Formula & Space group & Case & experimental value & Method & Remark & Result \\
\hline
rhombohedral K$_3$CuC$_4$N$_4$ & R3c & - & - & r2SCAN & - & averaged K self-IFC 32 N/m; averaged Cu self-IFC 166 N/m; averaged C self-IFC 646 N/m; averaged N self-IFC 591 N/m \\
cristobalite-like BPO$_4$ & - & - & bulk modulus = 56 GPa (powder, high-pressure X-ray diffraction) & r2SCAN & - & rate of change of the top mode's frequency with pressure -1.4 cm-1/GPa; Grueneisen coefficient of the highest-lying vibrational mode -0.08; min. Grüneisen γ (modes ≥ 50 cm-1) -0.08; volumetric elastic modulus 60 GPa \\
beta-Zr$_2$N$_2$S & - & at 600 K & - & r2SCAN & - & frequency at 50% cumulative lattice thermal conductivity 107 cm-1; frequency at 90% cumulative lattice thermal conductivity 243 cm-1 \\
Ca2FeN2 & C2/m & at 300 K & - & r2SCAN & - & κ$_{ph}$ 9.8 W/m·K; κ$_{lat}$ without phonon-isotope scattering 9.9 W/m·K; κ$_{ph}$ with boundary scattering for 100 nm grains 6.2 W/m·K; lattice heat diffusivity 4.5 mm²/s; isochoric heat capacity per unit volume 2.18 MJ/(m³ K); specific-heat-weighted anharmonic phonon linewidth in percent of frequency 1.4 \\
CrMoO3 & R-3 & at 300 K & - & r²SCAN+U & - & κ$_{ph}$ 34 W/m·K; κ$_{lat}$ without phonon-isotope scattering 36 W/m·K; κ$_{ph}$ with boundary scattering for 100 nm grains 14 W/m·K; lattice heat diffusivity 12 mm²/s; isochoric heat capacity per unit volume 2.82 MJ/(m³ K); specific-heat-weighted anharmonic phonon linewidth in percent of frequency 0.63 \\
rhombohedral Ag$_3$YF$_6$ & R-3c & - & - & r2SCAN & has imaginary modes & electronic part of the relative permittivity (ε$_{el}$) 2.85; RI 1.69; optical birefringence 0.044; optical reflectivity at photon energies below E$_g$ 0.066; electronic polarizability α$_e$ 14.7 Å³ per formula unit; frequency of the highest polar LO mode 465 cm-1 \\
Cu4TiS4 & I-42m & - & - & r²SCAN+SOC & - & undoped electrical conductivity over relaxation time at 900 K 0.00099 ×10¹⁸ per Ω m s \\
monoclinic PdGeO$_4$ & C2/m & at 300 K & - & r²SCAN+rVV10 & - & lattice thermal conductivity along the a axis within a single 100 nm grain 3.1 W/m·K; lattice contribution to the thermal conductivity along b within one grain of size 100 nm 42 W/m·K; intragrain lattice thermal conductivity along c for a grain size of 100 nm 41 W/m·K \\